DFT results

NaCa2LaS4 [I4/mmm] was studied in HSEsol, where its cell volume per atom equals 23 Å^3/atom.

Measurements on PbCrO4 (P21/c) find a volume of 14.67 Å³/atom (diffraction). Within PBE, PbCrO4 [I41/amd] is found to have a cell volume per atom of 16 Å^3/atom.

SrHgF4 [Pmc21] was studied in r2SCAN+rVV10, where its cell volume per atom equals 14 Å^3/atom.

beta-NaN3 was studied in r2SCAN+rVV10, where its cell volume per atom equals 14 Å^3/atom.

Experimentally, CsPbCl3 (Pm-3m) has a volume of 35.22 Å³/atom (diffraction). Within r2SCAN+rVV10, CsPbCl3 [C2/c] is found to have a cell volume per atom of 36 Å^3/atom.

LuWB4 [Cmmm] was studied in PBE, where its cell volume per atom equals 10 Å^3/atom.

LiHS·H2O [Pmn21] was studied in optB86b-vdW, where its cell volume per atom equals 12 Å^3/atom.

Experiment gives SrI2 (Pbca) a volume of 41.45 Å³/atom (diffraction). SrI2 [Fm-3m] was studied in r2SCANh, where its cell volume per atom equals 43 Å^3/atom.